Calculated properties

formula	symmetry	system	theory	remark	calculated lowest direct band-gap energy E$_{dir}$ [eV]	observed
HfNiGe	#216	+2% biaxial strain in the (001) plane	GW (G0W0@PBE)	-	1.861	-
GaAlPSb	#156	-	HSE06@PBE	-	0.758	-
YScAlN3	P3m1	-	PBE	-	1.528	-
ordered Ge$_{0.75}$Si$_{0.25}$O$_{2}$	#12	-	PBEsol	-	2.245	-
antifluorite K2Se	Fm-3m	-	vdW-DF-cx	-	2.396	-
aluminum nitride	-	+0.75% biaxial strain in the (0001) plane	PBEsol	-	3.942	unstrained AlN (wurtzite, P63mc): band gap = 6.2 eV (300 K, direct)
AsBrZn2	R3m	-	HSE06	-	0.291	-
LuGa$_{3}$O$_{6}$	#8	-	HSE06@PBE	-	4.073	-
Sn$_{2}$GeSi$_{3}$N$_{8}$	#6	-	HSE06@PBE	-	3.282	-
ordered Cs$_{0.5}$Na$_{0.5}$Cl	#166	+3% biaxial strain in the (0001) plane	GW (G0W0@PBE)	-	7.087	-
Ga$_{2}$AlAs$_{3}$	#156	-1.2% biaxial strain in the (0001) plane	PW91	-	0.823	-
Sr$_{2}$PbSn$_{3}$O$_{9}$	#123	at 4 GPa	PBE	-	2.150	-
PbGe$_{2}$SiO$_{8}$	#156	-	PBEsol	-	1.252	-
BaTiO3	Amm2	-	PBE0	-	4.664	BaTiO3 (tetragonal, P4mm): smallest direct gap = 3.05 eV (single crystal, 298 K, from k^2 extrapolation, optical absorption edge)
Al$_{4}$PAsSb$_{2}$	#8	-1% biaxial strain in the (100) plane	HSE06@PBE	-	1.112	-
K2NaAlF6	Fm-3m	-	HSE03	-	9.100	-
In$_{6}$CrO$_{12}$	#148	-	r²SCAN	-	1.187	-
15R-zinc(II) sulfide	-	started as R3m (form 2)	PW91	-	1.995	ZnS (cubic, F-43m): band gap = 3.8 eV (single crystal)
Cd$_{2}$Sn$_{2}$GeO$_{8}$	#12	-	PBE0@PBE	-	2.948	-
WMoO6	P4/n	+1% biaxial strain in the (001) plane	HSE06@PBE	-	1.867	-
ZrRuN2	R-3m	+3% uniaxial strain along [11-20], other dimensions held	LDA (VWN)	-	0.661	-
InGaO$_{3}$	#194	+0.8% biaxial strain in the (0001) plane	r²SCAN	-	2.391	unstrained InGaO3 (β-Ga2O3 type, C2/m): band gap = 3.3 eV (approximate)
germanium(IV) nitride	#159	-	PBE+D3	-	2.285	-
ordered Al$_{0.5}$Ga$_{1.5}$O$_{3}$	#8	-	PBE0@PBE	-	5.253	Al0.5Ga1.5O3 (alloy, monoclinic beta, C2/m): band gap = 5.15 eV (film, XPS energy loss onset)
ordered BiTe$_{0.5}$Se$_{0.5}$	#156	-	PBE0@PBE	doubtful: the step to a band edge, which was taken from another method's bands, may not hold here	0.894	-
BiSb$_{5}$Te$_{9}$	-	2D form, +1% uniaxial strain in its plane, at right angles to a shortest lattice vector	HSE06@PBE	-	1.274	-
AlInPSb	Pmm2	-	HSEsol	-	0.873	-
K$_{3}$BaSe$_{2}$Br	#123	-	B3LYP	-	2.062	-
InScAl$_{2}$N$_{4}$	#6	-	PBEsol	-	2.004	-
CuGaW2O8	C2/c	-1% biaxial strain in the (100) plane	PBE0	-	2.599	-
BaZnF$_{2}$Cl$_{2}$	#166	-	HSE06@PBE	-	5.422	-
2H-tungsten diselenide	#194	at 3 GPa	PBE+D3(BJ)	-	1.634	WSe2 (P63/mmc) at ambient pressure: smallest direct gap = 1.69 eV (0 K, reflectance of the A exciton)